DFT results

formula  space group  case  theory  V/N [Å3/atom]  experimental value
AlCu  Pmma  -  SevenNet-0 (machine-learned potential)  13.3  AlCu (C2/m): volume 14.03 Å³/atom (diffraction)
hcp magnesium  -  (0001) in-plane biaxial strain of +0.5%  SevenNet-l3i5 (machine-learned potential)  23.0  unstrained Mg (P63/mmc): volume 23.24 Å³/atom (diffraction)
3R-copper aluminum oxide  -  at a pressure of 2 GPa  DFT (PBEsol)  9.8  CuAlO2 (R-3m) at ambient pressure: volume 10.04 Å³/atom (diffraction)
rock-salt silver chloride  Fm-3m  -  DFT (PBE)  22.1  volume 21.33 Å³/atom (diffraction)
barium nitride hydride (Ba<sub>2</sub>NH)  R-3m  (0001) in-plane biaxial strain of -1%  PET-OMat-S (machine-learned potential)  24.4  unstrained Ba2NH (R-3m): volume 23.97 Å³/atom (293 K, diffraction)
B2 cobalt aluminide  -  -  DFT-LDA  11.0  -
Zn4TeS3  P-43m  -  PET-OMAD-S (machine-learned potential)  21.3  -
hcp technetium  -  -  DFT (PBEsol)  14.0  volume 14.30 Å³/atom (diffraction)
fluorite calcium fluoride  -  -  r2SCAN+rVV10  13.3  volume 13.59 Å³/atom (diffraction)
CaC<sub>6</sub>  Pm-3m  -  DFT (PBEsol)  8.6  -
layered lithium cobalt oxide  R-3m  (0001) in-plane biaxial strain of -0.75%  DFT (PBEsol)  7.8  unstrained LiCoO2 (R-3m): volume 8.06 Å³/atom (diffraction)
ordered Cd<sub>0.5</sub>Zn<sub>0.5</sub>S  P-4m2  (001) in-plane biaxial strain of +2.4%  SCAN  22.4  -
zinc-blende cadmium selenide  -  -  DFT-LDA  27.7  CdSe (P63mc): volume 28.05 Å³/atom (diffraction)
cubic rubidium selenide  -  -  MS2  43.3  volume 42.97 Å³/atom (diffraction)
rock-salt sodium bromide  -  -  DFT (PBEsol)  25.9  volume 26.65 Å³/atom (305 K, diffraction)
diamond cubic tin  -  (001) in-plane biaxial strain of -1%  DFT (PBEsol)  34.5  unstrained Sn (Fd-3m): volume 34.19 Å³/atom (diffraction)
HgBeS<sub>2</sub>  R3m  -  DFT-LDA  18.7  -
Li2PtCl6  Fm-3m  -  r2SCAN meta-GGA  23.8  -
β-cristobalite SiO2  I-42d  -1% biaxial strain in the (001) plane  DFT (PBEsol)  15.1  unstrained SiO2 (P3221): volume 12.56 Å³/atom (diffraction)
potassium telluride (K<sub>2</sub>Te)  Fm-3m  -  DFT (PBEsol)  43.8  volume 46.50 Å³/atom (diffraction)
rock-salt PbTe  Fm-3m  at 1 GPa  DFT-LDA  31.4  PbTe (Fm-3m) at ambient pressure: volume 33.73 Å³/atom (diffraction)
MoPd<sub>3</sub>  I4/mmm  -  DFT (PBEsol)  14.5  -
α-cesium chloride  Pm-3m  at a pressure of 6 GPa  PET-OMAD-S (machine-learned potential)  27.5  CsCl (Pm-3m) at ambient pressure: volume 34.84 Å³/atom (diffraction)
LiF  Fm-3m  -  PET-OMat-S (machine-learned potential)  8.4  volume 8.17 Å³/atom (diffraction)
rock-salt CaTe  Fm-3m  -3% biaxial strain in the (111) plane  PET-OMAD-S (machine-learned potential)  30.0  unstrained CaTe (Fm-3m): volume 31.93 Å³/atom (diffraction)
ε-titanium hydride  I4/mmm  -  r2SCAN meta-GGA  7.1  volume 7.25 Å³/atom (diffraction)
InAl3Sb2As2  P-4m2  -  DFT (PBEsol)  27.3  -
zinc-blende BeS  F-43m  -  DFT (PBEsol)  14.2  -
CaC2  I4/mmm  at 15 GPa  PET-MAD-S 1.6 (machine-learned potential)  13.3  CaC2 (P-1) at ambient pressure: volume 16.32 Å³/atom (diffraction)
B2 PdCu  -  -  DFT (PBEsol)  13.0  volume 13.34 Å³/atom (diffraction)
cubic boron arsenide  F-43m  at a pressure of 16 GPa  DFT (PBE)  12.7  BAs (F-43m) at ambient pressure: volume 13.63 Å³/atom (diffraction)
B<sub>2</sub>NAs  P-4m2  -  GFN1-xTB (tight binding)  9.6  -